DFT (r2SCAN) run on PbBi2SnO6 (R32) finished: m_e* = 2.07 mₑ
DFT (PBE) run on As4OSe4Te (Cm) (remark: doubtful: it includes the strain energy of another functional's geometry) finished: heat of formation = -0.16 eV per atom
DFT (r2SCAN) run on TaSi4C5 (P3m1), (0001)-plane biaxial strain: +1.5% finished: volume per atom = 11.4 Å³/atom
r²SCAN+D4 run on InP (P63mc), at 10 GPa finished: static dielectric constant κ = 10.7 [lab value: InP (zincblende, F-43m) at ambient pressure: static permittivity = 12.6 (300 K)]
DFT (PBEsol) run on Cd3Se2Te (Cmc21), under uniaxial strain of -3.6% in the [100] direction finished: longest Te bond length in the first coordination shell = 2.803 Å, average lateral strain = 1.236 %
MACE-MPA-0 (machine-learned potential) run on Be3CdS2Te2 (R3m), lattice parameters set to Be3ZnS2Te2 values finished: C44 = 22.82 GPa
DFT (PBEsol) run on Cu2NCl (C2) finished: volume per atom = 14.2 Å³/atom
DFT (PBE) run on Na2PdC2 (P-3m1) finished: computed E_g = 0.84 eV [lab value: smallest direct gap = 2.09 eV (powder, diffuse reflectance)]
DFT (PBEsol) run on Ni2GaBi (Pmn21), under uniaxial strain of +0.75% in the [001] direction finished: density of states N(E) averaged over approximately E_F ± 0.2 eV = 0.615 states/eV per atom
DFT (r2SCAN) run on Y2PCl3 (P4/mmm), (100)-plane biaxial strain: -3% finished: density of states N(E) averaged over approximately E_F ± 0.2 eV = 0.162 states/eV per atom
DFT (PBEsol) run on indium vanadate (InVO4) (I41/a), under uniaxial strain of +1.5% in the [110] direction finished: m_e* = 1.15 mₑ
DFT (PBE) run on CuGaO2 (Cmmm) finished: volume per atom = 13.0 Å³/atom [lab value: CuGaO2 (R-3m): volume = 11.32 Å³/atom (diffraction)]